Computed values

compound, space group, case, measured, functional, remark, result
Ni3P, Cmcm, -, "Ni3P (tetragonal, I-4): formation enthalpy = -220.1 kJ/mol (298 K)", r2SCAN+rVV10, -, E_f -0.44 eV atom⁻¹
monoclinic Sr2LaInTe4, P2/m, "neutral point defect V_{In}, pure-element reservoirs, 32-atom supercell", -, WC, doubtful: it includes the strain energy of another functional's geometry, ΔE_f 1.02 eV
tetragonal CaMgLa2, P4mm, -, -, DFT-LDA, -, electronic density of states near the Fermi level (within about 0.2 eV) 1.159 states/eV per atom; Fermi-surface average of v_F 2.972 10⁵ m/s
beta-InSe, P63/mmc, -, "band gap = 1.27 eV (300 K, optical absorption)", r2SCAN+D4, -, calculated width of the largest electronic gap close to E_F 0.898 eV; calculated E_LUMO − E_HOMO 0.898 eV
monoclinic HNiOCl, Cm, "point defect Au_{Ni}, 1 of 9 replaced", -, hybrid DFT (HSE06), doubtful, calculated width of the largest electronic gap close to E_F 2.027 eV
Ni7PtAl4, Pm, -, -, EAM (force field), -, K_0 103 GPa
hexagonal TiPdGe, P63mc, "(11-20) face, d_slab = 8.4 Å", -, DFT-LDA, -, electronic density of states near the Fermi level (within about 0.2 eV) 0.786 states/eV per atom
rhombohedral LiInPb2O6, R3, "point defect Hg_{In}, 1 of 4 replaced", -, DFT (r2SCAN), -, a 5.531 Å; lattice constant c 14.61 Å; average distance from the impurity site to the 6 nearest atoms 2.292 Å; ΔV_atom/V_atom 0.711 %
monoclinic Mg4In3Ga2, C2/m, "(001) face, d_slab = 8.9 Å", -, DFT (PBEsol), -, specific surface energy 0.72 J m⁻²
orthorhombic ScTaCo2Bi2, Pmn21, "(100) face, d_slab = 8.6 Å", -, DFT (r2SCAN), -, mean nearest-neighbour distance 2.495 Å; vertical distance between the film's topmost and bottommost nuclei 7.064 Å; separation of the closest pair of atoms 2.358 Å
A15 W3Si, Pm-3n, -, -, hybrid DFT (HSE06), -, electronic density of states near the Fermi level (within about 0.4 eV) 0.351 states/eV per atom
tetragonal SrNi4In2, I4/mcm, -, -, rev-vdW-DF2, -, electronic density of states near the Fermi level (within about 0.4 eV) 0.915 states/eV per atom